Calculated properties

[r2SCAN0] beta-YF3: average volume per atom = 11.8 Å³/atom [experiment: volume = 11.96 Å³/atom (diffraction)]
[r2SCAN+rVV10] Li2TcBr6 (space group R-3, No. 148): D_calc = 4.33 g cm⁻³, energy above the convex hull of competing phases = -34 meV/atom, cohesive energy of the solid = 3.21 eV per atom
[r2SCAN+U] Sr4Fe2Ga2O11 (space group Cmmm, No. 65): highest magnetic moment on any atom = 3.14 Bohr magnetons, J_s = 0.00 T, energy of the lowest non-ferromagnetic order relative to the ferromagnetic state = -175.9 meV per magnetic atom
[r2SCAN] HgUO4 (space group Cmmm, No. 65): net magnetic moment μ = 0.00 μB/atom
[PBE] AuIrF7 (space group Imma, No. 74): D_calc = 4.67 g cm⁻³, energy above the convex hull of competing phases = 37 meV/atom, cohesive energy of the solid = 3.34 eV per atom, density of states at the Fermi energy = 0.22 per eV per atom
[r2SCAN] δ-Ni2Si: ΔE_f = -0.53 eV per atom [experiment: formation enthalpy = -141 kJ/mol (thermochemical value of Oelsen and Samson-Himmelstjerna)]
[HSEsol] HgThSe2 (space group Amm2): computed band gap = 0.00 eV
[r2SCAN+rVV10] MgGaOBr2F (space group P-1, No. 2): D_calc = 4.28 g cm⁻³, cohesive energy of the solid = 3.92 eV per atom
[r2SCAN+U] Na3Fe2O5 (space group P21, No. 4): ΔE_f = -1.61 eV per atom
[r2SCAN] RbMn2As2H (space group I4mm, No. 107): average volume per atom = 21.2 Å³/atom
[PBE] SrAu2In (space group Cmcm, No. 63): D_calc = 9.94 g cm⁻³, energy above the convex hull of competing phases = 51 meV/atom, cohesive energy of the solid = 3.08 eV per atom, density of states at the Fermi energy = 0.52 per eV per atom
[PBE force theorem, Monte Carlo] LiMnAs (space group P4/nmm, No. 129), transition: Néel: Néel temperature T_N from force-theorem exchange parameters = 282 K [experiment: Néel temperature = 373.8 K (by neutron diffraction, on a powder)]
[r2SCAN+D4] NbBr4 (space group Fdd2, No. 43): average volume per atom = 28.8 Å³/atom [experiment: NbBr4 (C2/m): volume = 28.93 Å³/atom (298 K, diffraction)]
[r2SCAN] UAlSi (space group P63/mmc, No. 194): net magnetic moment μ = 0.00 μB/atom
[r2SCAN, on the structure from r2SCAN] Cu2GaBS4 (space group Pmn21): electronic contribution to the dielectric constant (r2SCAN) = 7.36
[r2SCAN] ScHfGe4 (space group Amm2): computed band gap = 0.00 eV
[r2SCAN+rVV10] Mg5As3H (space group R3m, No. 160): D_calc = 2.48 g cm⁻³, cohesive energy of the solid = 2.75 eV per atom
[PBE] CrTa3O6 (space group P63/mcm, No. 193): D_calc = 9.92 g cm⁻³, energy above the convex hull of competing phases = 203 meV/atom, cohesive energy of the solid = 6.93 eV per atom, density of states at the Fermi energy = 0.04 per eV per atom
[r2SCAN] Ni2Pd4CuZn (space group P4/mmm): average volume per atom = 13.3 Å³/atom
[r2SCAN] ZrNi2 (space group Fd-3m): computed band gap = 0.00 eV
[r2SCAN+rVV10] CsRuO3 (space group P63/mmc, No. 194): D_calc = 5.37 g cm⁻³, energy above the convex hull of competing phases = 6 meV/atom, cohesive energy of the solid = 4.64 eV per atom
[HSE06] Na2CaHfF8 (space group I-4, No. 82): computed minimum vertical gap between the valence and conduction bands = 9.38 eV
[r2SCAN] Cd3N2 (space group R-3c, No. 167): net magnetic moment μ = 0.00 μB/atom
[r2SCAN] CoZrF7 (space group Cmcm): D_calc = 3.75 g cm⁻³, energy above the convex hull of competing phases = 51 meV/atom, cohesive energy of the solid = 5.00 eV per atom